Crystal & Symmetry & System & Method & Remark & Result & lab value \\
\hline
FeSi-type AlPt (001) & - & film thickness 4.9 Å & r2SCAN meta-GGA & doubtful & electronic density of states near the Fermi level (within about 0.2 eV) 0.362 states/eV per atom & - \\
L10 PdNi & P4/mmm & - & r²SCAN+rVV10 & - & calculated band gap Eg 0.00 eV & - \\
Ge7Si3 & Cm & - & DFT (PBEsol) & - & lattice parameter a 6.865 Å; lattice constant b 3.964 Å; c 16.35 Å & - \\
B2 YZn & Pm-3m & - & DFT (PBEsol) & - & cell volume per atom 21.6 Å3/atom & volume 22.90 Å³/atom (diffraction) \\
L12 Zn3Nb (111) & - & film thickness 9.1 Å & DFT (PBE) & - & γ_surf 1.81 J/m^2 & - \\
KBa2Nb3O9 & P-3m1 & neutral Nb vacancy (site 1 of 2), 30-atom cell & DFT (PBEsol) & - & average outward relaxation of the first-neighbor shell around the defect 0.146 Å; maximum host-atom displacement 0.176 Å & - \\
Ti2TaNbSi4 & No. 47 & neutral Nb-on-Si antisite (Nb_Si) (site 2 of 2), calculated in a cell of 32 atoms & r2SCAN meta-GGA & - & electronic density of states near the Fermi level (within about 0.4 eV) 0.529 states/eV per atom & - \\
ZrO2 & - & (100)-oriented slab, approx. thickness 9 Å, Hf instead of the outermost Zr & DFT (PBE) & - & electron affinity (EA) 2.04 eV & - \\
GaInPAs & No. 160 & S on the P site (S_P), 1 of 7 replaced & DFT (PBE) & - & lattice parameter a 4.155 Å; c 20.39 Å; ⟨d⟩ from the doped site to its 4 NNs 2.606 Å; ΔV_atom/V_atom 1.247 % & - \\
NbSe2 & No. 194 & nanosheet, 3-layer slab & r²SCAN+D3(BJ)-ATM & - & electronic density of states near the Fermi level (within about 0.2 eV) 0.885 states/eV per atom & - \\
Pb5S3Te2 & R-3m & (11-20) surface, 8.6 Å film & DFT-LDA & - & electron affinity (EA) 3.92 eV & - \\
Al3Au3Ni2 (110) & No. 99 & film thickness 4.6 Å & DFT (PBE) & doubtful: it includes the strain energy of another functional's geometry & γ_surf 1.00 J/m^2 & - \\
ScSbSe2Te & No. 160 & nanosheet, 3-layer slab & DFT-LDA & - & energy of cleavage 0.46 J/m^2 & - \\
Ru3YB2 & No. 191 & C on the B site (C_B), 8.33% C-doped & rev-vdW-DF2 & - & electronic density of states near the Fermi level (within about 0.4 eV) 0.658 states/eV per atom & - \\
Nb2N3 & P-3m1 & (10-10) surface, 5.2 Å film & DFT (PBEsol) & doubtful & electronic density of states near the Fermi level (within about 0.2 eV) 0.166 states/eV per atom & - \\
TaVNbTe6 & Cm & - & DFT (PBEsol) & - & electronic density of states near the Fermi level (within about 0.4 eV) 0.455 states/eV per atom; excess enthalpy over a mechanical mixture of C2/m Ta2NbTe6 and C2/m V2NbTe6 2.059 meV per atom & - \\
FeB-type HfSi (001) & No. 62 & film thickness 5.2 Å & revPBE & - & calculated band gap Eg 0.00 eV & - \\
GeAs (100) & No. 107 & film thickness 13.1 Å & DFT (PBE) & - & γ_surf 0.56 J/m^2 & - \\
MoWS2Te2 & No. 156 & vanadium on the W site, 1 of 4 replaced & DFT-LDA & doubtful: it includes the strain energy of another functional's geometry & ΔE_sub -0.78 eV & - \\
AlGa5As6 & No. 156 & neutral As-on-Ga antisite (As_Ga) (site 3 of 5), 36-site supercell, all Δμ = 0 relative to the elemental phases & PET-OMAD-S (machine-learned potential) & - & formation enthalpy 1.90 eV & - \\
PbSe & - & (110) film, about 9 Å thick, with Ge for the outermost Pb & HSE06@PBE & - & calculated smallest direct gap 1.133 eV & - \\
CaBa2F6 (11-20) & No. 164 & film thickness 4.2 Å & PET-MAD-S 1.6 (machine-learned potential) & - & γ_surf 0.44 J/m^2 & - \\
NiCu3 (111) & No. 221 & film thickness 4.1 Å & DFT (PBEsol) & - & average nearest-neighbor distance ⟨dNN⟩ 2.420 Å; film thickness (nucleus to nucleus) 2.075 Å; minimum atomic pair distance r_min 2.420 Å & - \\
Al5P2As2Sb & No. 44 & - & DFT (PBEsol) & - & cell volume per atom 23.0 Å3/atom & - \\